{"formula": "cubic perovskite CsMgF3", "case": "+1.5% [111] uniaxial strain", "xc": "PBE+D3(BJ)", "mean electron effective mass [electron masses]": 0.44}
{"formula": "Ta4C5", "sg": "I4/m", "case": "+1% biaxial strain in the (001) plane", "xc": "DFT (PBE)", "strain normal to the (001) plane [%]": -0.440}
{"formula": "Ge2VSbTe5", "sg": "#156", "case": "biaxial ε_∥ = +0.8%, (0001) plane", "xc": "rev-vdW-DF2", "net magnetic moment [μB per atom]": 0.23}
{"formula": "KLaSiS4", "sg": "#11", "case": "-0.5% [100] uniaxial strain", "xc": "DFT (PBEsol)", "remark": "doubtful", "hole mass (harmonic mean over directions) [m_e]": 0.623}
{"formula": "rock-salt BaSe", "sg": "#225", "case": "under 0.5 GPa pressure", "expt.": "BaSe (Fm-3m) at ambient pressure: volume 35.94 Å³/atom (diffraction)", "xc": "vdW-DF2", "volume [Å³ per atom]": 38.9}
{"formula": "Ga2SeTe2", "sg": "#166", "xc": "DFT-LDA", "formation energy [eV per atom]": -0.24}
{"formula": "hafnium tantalum aluminum carbide (HfTa3Al2C2)", "sg": "#156", "xc": "r²SCAN+rVV10", "remark": "doubtful: it includes the strain energy of another functional's geometry", "formation energy [eV per atom]": -0.67}
{"formula": "Cu-In compound CuIn", "sg": "#221", "xc": "DFT (PBE)", "volume [Å³ per atom]": 17.7}